Formula & Space group & Case & observed & Functional & Remark & Calculated bandgap [eV] \\
\hline
AlAsI$_{4}$Br$_{2}$ & P-1 & - & - & HSE06 & - & 2.8 \\
LiSc$_{5}$Hf$_{2}$(AsO$_{4}$)$_{8}$ & I-42m & - & - & r²SCAN & - & 4.2 \\
K$_{23}$Bi$_{8}$CuCl$_{48}$ & P1 & - & - & HSEsol & - & 4.1 \\
Mg$_{2}$Ir$_{2}$Zn & I4/mmm & - & - & r²SCAN & - & 0.0 \\
CuW2N3 & P63/mmc & - & - & r²SCAN & - & 0.0 \\
MgInGaF$_{6}$ & Pnma & start: r²SCAN & - & GW (G₀W₀@r2SCAN) & - & 7.4 \\
Nb$_{2}$TeSe$_{3}$I$_{4}$ & P-1 & - & - & G0W0 with spin-orbit coupling & - & 1.3 \\
AuReN$_{2}$ & P4$_{2}$/mmc & - & - & r²SCAN & - & 0.0 \\
La$_{4}$Si$_{4}$O$_{13}$ & P-1 & start: HSE06 & - & G₀W₀@HSE06 with spin-orbit coupling & - & 7.0 \\
RaAgBiTe$_{3}$ & Cmcm & - & - & r2SCANh & - & 1.8 \\
KHg$_{2}$AlS$_{4}$ & I-42m & - & - & HSE06 & - & 0.9 \\
Mg$_{32}$TeSe$_{25}$S$_{6}$ & P-6m2 & - & - & HSE06 & - & 3.3 \\
Li$_{3}$SrSiO$_{3}$N & P-1 & - & - & HSE06 & - & 4.8 \\
TmMoO$_{4}$Cl & C2/m & - & - & HSE06 & 4f levels left out & 3.7 \\
BaSr$_{4}$Te$_{5}$ & I4/mmm & - & - & HSE06 & - & 2.3 \\
Ag$_{2}$HgSiSe$_{4}$ & I-4 & - & - & HSE06 & - & 1.3 \\
BaLa$_{2}$Cu$_{2}$O$_{7}$ & I4/mmm & - & - & r²SCAN & - & 0.2 \\
Ba$_{26}$YO$_{26}$N & P-3m1 & - & - & r2SCAN0 & - & 2.7 \\
Bi2MgO6 & Pnma & - & Bi2MgO6 (P42/mnm): optical gap 1.8 eV (at an unstated temperature, on a degenerate n-type polycrystal) & HSE06 & - & 1.8 \\
BaSrCa5Bi2SiO6 & Fmm2 & - & - & HSE06 & - & 1.5 \\
CaMgS$_{2}$ & R-3m & - & - & HSE06 & - & 3.8 \\
W$_{7}$S$_{22}$ & P1 & - & - & HSE06 & - & 2.0 \\
La$_{12}$BiMg$_{3}$Al$_{5}$Se$_{27}$ & P1 & - & - & HSE06 & - & 2.2 \\
Ca$_{3}$ZnO$_{4}$ & P3$_{1}$21 & - & - & HSE06 & - & 4.4 \\